Calculated properties

formula	symmetry	system	theory	result	experiment
BiS2	C2/m	-	r2SCAN+D3(BJ)	theoretical min. direct gap 1.583 eV	-
GaTlSSe	P63mc	+3.6% [11-20] uniaxial strain, lateral dimensions fixed	HSE06+D3	theoretical min. direct gap 0.798 eV; energy relative to the unstrained structure 7.445 meV/atom; σ (uniaxial, tension positive) 2.537 GPa	-
TiAu3NaTe4	P-43m	-	DD-PBE0	theoretical min. direct gap 1.629 eV	-
scheelite-type ScVO4	I41/a	-2.4% uniaxial strain along [110]	MS2	theoretical min. direct gap 2.676 eV	unstrained ScVO4 (I41/amd): optical gap = 3.49 eV (77 K, lowest band of the luminescence excitation spectrum)
TiZrHfSe6	Cm	-	HSE06+D3	theoretical min. direct gap 0.882 eV	-
TiRuAl2	F-43m	+2.25% biaxial strain in the (111) plane, other dimensions held	DFT (LDA)	theoretical min. direct gap 0.355 eV	-
CaWO4	P2/c	-	DFT-HSE06	theoretical min. direct gap 5.238 eV	-
C22H18O2	P-1	at 2 GPa	HSE06+D3(BJ)	theoretical min. direct gap 3.026 eV	-
SbSeI	Pnma	+1.5% biaxial strain in the (001) plane	r2SCAN+D3(BJ)	theoretical min. direct gap 1.683 eV	-
Pb4GeS5	I4	-	DFT-r2SCAN	theoretical min. direct gap 0.857 eV	-
TiZrO4	Pmmm	-1.2% [010] uniaxial strain	PBE0	theoretical min. direct gap 4.190 eV	unstrained TiZrO4 (alloy, Pbcn): band gap = 3.65 eV (diffuse reflectance at room temperature)
SnSi2O6	C222	at 5 GPa	AM05	theoretical min. direct gap 3.563 eV	-
Pb4Cd2O4BrCl3	P1	-0.75% biaxial strain in the (010) plane	DSH	theoretical min. direct gap 4.271 eV	-
beta-CdUO4	-	-	BEEF-vdW	theoretical min. direct gap 1.929 eV	-
C4H9N7	P21/m	-	revPBE0	theoretical min. direct gap 7.295 eV	-
Mg4Nb2S9	P63/m	-	r2SCANh	theoretical min. direct gap 2.490 eV	-